Q: What does PW91 give for Y2Sc3N5(110) surface [I4/mmm, tetragonal] (t_film = 9.3 Å) (remark: doubtful: it includes the strain energy of another functional's geometry)?
A: The surface energy is 0.98 J/m^2.

Q: What does PBEsol give for TiW2 [Fmmm, orthorhombic]?
A: The DOS near E_F (about ±0.2 eV) is 0.978 states/eV per atom and the average Fermi velocity is 4.627 10⁵ m/s.

Task: estimate the PBE0 result for the point defect Cu_Mg (site 2 of 2) in ordered Mg0.8Zn0.2O [C2/m, monoclinic] (1 out of 20) (remark: doubtful).
Answer: calculated largest E_g near the Fermi energy 4.191 eV

Q: What does PET-OMAD-S+D3(BJ) (machine-learned potential) give for zincblende CdS [F-43m, cubic]?
A: The mean atomic volume is 24.0 Å³ per atom.
In experiments on CdS (F-43m), the volume is 24.81 Å³/atom (diffraction).

Task: estimate the PBEsol result for Ni3In2Bi2(110) surface [C2/m, monoclinic] (t_film = 7.9 Å) (remark: doubtful: it includes the strain energy of another functional's geometry).
Answer: surface energy 1.15 J/m^2

Q: What does PBEsol give for the neutral point defect Va_Ga (site 3 of 3) in ordered Ga0.5Al0.5N [P3m1, trigonal] (48-atom cell, chemical potentials of the pure elements) (remark: doubtful: it includes the strain energy of another functional's geometry)?
A: The energy of formation is 7.64 eV.

Task: estimate the HSE06@PBE result for a neutral O vacancy (site 4 of 4) in SnSi3O8 [C2] (24-atom cell).
Answer: calculated largest E_g near the Fermi energy 5.392 eV and calculated HOMO-LUMO gap 5.392 eV

Task: estimate the LDA result for the neutral point defect Va_Cd in CdZn5 [P-6m2, hexagonal] (24-atom host supercell, Cd-rich regime) (remark: doubtful: it includes the strain energy of another functional's geometry).
Answer: energy of formation 0.78 eV

Q: What does MACE-MPA-0 (machine-learned potential) give for Zn3SeTe2 [Imm2]?
A: The lowest zone-center optical phonon frequency (negative if imaginary) is 55.01 cm-1.

Task: estimate the PBEsol result for Ge substituting for As (site 5 of 5) in Ba7Ga4As9 [Pmmn] (1 in 18) (remark: doubtful).
Answer: ΔE_sub 1.46 eV

Task: estimate the r²SCAN+D4 result for the (010) surface of Si2N2O [Cmc21] (11.1 Å film).
Answer: calculated E_g (direct) 3.824 eV

Q: What does HSE06@PBE give for Cd2SnO4(010) surface [Pbam, orthorhombic] (t_film = 5.0 Å)?
A: The calculated energy gap is 2.23 eV.

Q: What does PET-MAD-S 1.6 (machine-learned potential) give for Si7C [P-43m, cubic]?
A: The maximum zone-centre vibrational frequency of the computational cell is 596.5 cm-1 and the mixing enthalpy (reference states: C and Si, both in space group Fd-3m) is 164.4 meV atom⁻¹.

Task: estimate the HSE06 result for Pt3ZnO6 [Cmmm].
Answer: calculated energy gap 1.22 eV

Q: What does r2SCAN give for the point defect Te_P in ordered In0.75Ga0.25P [P-43m, cubic] (12.5% Te doping)?
A: The calculated largest E_g near the Fermi energy is 0.790 eV and the calculated HOMO-LUMO gap is 0.000 eV.
Experiment gives In0.75Ga0.25P (P63mc) a band gap of 1.6 eV (nanostructure, 10 K, photoluminescence assigned to band-to-band emission).

Q: What does r2SCAN give for Hf substituting for Mo in MoCrC2 [P63/mmc] (1 in 8) (remark: doubtful: it includes the strain energy of another functional's geometry)?
A: The ΔE_sub is -0.09 eV.

Task: estimate the PBE+D3(BJ) result for a nanosheet of In2SbBi [P4mm, tetragonal] (2L) (remark: doubtful).
Answer: DOS near E_F (about ±0.2 eV) 0.255 states/eV per atom

Task: estimate the PBE result for CoCuSn2(10-10) surface [P-3m1, trigonal] (t_film = 3.4 Å).
Answer: E_vac − E_F 4.44 eV

Task: estimate the PBEsol result for the neutral point defect In_i in InAl2P3 [I-4m2, tetragonal] (30-atom cell, chemical potentials of the pure elements) (remark: doubtful: it includes the strain energy of another functional's geometry).
Answer: energy of formation 4.27 eV

Q: What does r2SCAN give for the neutral point defect Va_Ti in HfZrTiN3 [P3m1, trigonal] (24-atom cell, chemical potentials of the pure elements) (remark: doubtful: it includes the strain energy of another functional's geometry)?
A: The energy of formation is 2.88 eV.

Task: estimate the PBE result for the neutral point defect B_i in MgPt2In3 [R3m, rhombohedral] (24-atom cell, chemical potentials of the pure elements).
Answer: energy of formation 2.27 eV

Task: estimate the LDA result for ordered Sn0.5Ge0.5 [R-3m, rhombohedral].
Answer: a-axis length 4.266 Å, cell length c 21.25 Å, ρ 5.692 g/cm3, ⟨d_NN⟩ 2.588 Å and minimum interatomic distance excluding H atoms 2.561 Å

Task: estimate the PBE+D3(BJ) result for the point defect Bi_Te (site 6 of 8) in ordered W0.75Mo0.25Te2 [Pm, monoclinic] (12.5% Bi doping).
Answer: DOS near E_F (about ±0.4 eV) 0.373 states/eV per atom

Q: What does MACE-MPA-0 (machine-learned potential) give for the (100) surface of WMo [C2/m] (8.9 Å film)?
A: The surface energy is 3.03 J/m^2.